Simulation summary

Q: What does MACE-MPA-0 (machine-learned potential) give for Fe7Ni (space group P2/m)?
A: The mean atomic volume is 11.8 Å³ per atom.

Task: estimate the PET-OMat-S (machine-learned potential) result for Mg$_4$N$_2$Se (space group Cmcm, no. 63).
Answer: mean atomic volume 14.3 Å³ per atom

Task: estimate the SevenNet-0 (machine-learned potential) result for Rh$_3$Mn$_2$Ge (space group P$\bar{3}$m1, no. 164) (under 3 GPa pressure).
Answer: mean atomic volume 13.8 Å³ per atom

Task: estimate the PET-OMat-S (machine-learned potential) result for MnSi$_2$ (manganese disilicide) (space group Fm$\bar{3}$m, no. 225).
Answer: mean atomic volume 13.6 Å³ per atom

Task: estimate the rVV10 result for RhCu$_2$F$_6$ (space group R$\bar{3}$, no. 148).
Answer: mean atomic volume 13.6 Å³ per atom

Task: estimate the MACE-MPA-0 (machine-learned potential) result for AuAlO2 (space group Pna21).
Answer: mean atomic volume 14.4 Å³ per atom

Task: estimate the Stillinger-Weber (force field) result for ZnCd$_5$Se$_5$Te (space group P3, no. 143).
Answer: mean atomic volume 27.8 Å³ per atom

Q: What does HSE06+D3 give for Sb$_2$AsS$_2$ (space group C2/m, no. 12) (biaxial ε$_∥$ = +1.5%, (001) plane)?
A: The mean atomic volume is 24.5 Å³ per atom.
Measurements on unstrained Sb2AsS2 (C2/m) find a volume of 24.04 Å³/atom (diffraction).

Task: estimate the BLYP result for YSO (space group C2/m, no. 12) (Cm ordered phase, 54% dissimilar pairs).
Answer: mean atomic volume 19.1 Å³ per atom

Task: estimate the GGA-PBEsol result for FeMn (space group R$\bar{3}$m, no. 166).
Answer: mean atomic volume 10.1 Å³ per atom

Task: estimate the MACE-MPA-0 (machine-learned potential) result for CsCl-type AgLi (space group Pm-3m).
Answer: mean atomic volume 16.1 Å³ per atom
Experimentally, AgLi (Pm-3m) has a volume of 15.90 Å³/atom (diffraction).

Task: estimate the rev-vdW-DF2 result for Al$_3$Ga$_5$Se$_5$S$_3$ (space group P3m1, no. 156) (under 1.5 GPa pressure).
Answer: mean atomic volume 22.7 Å³ per atom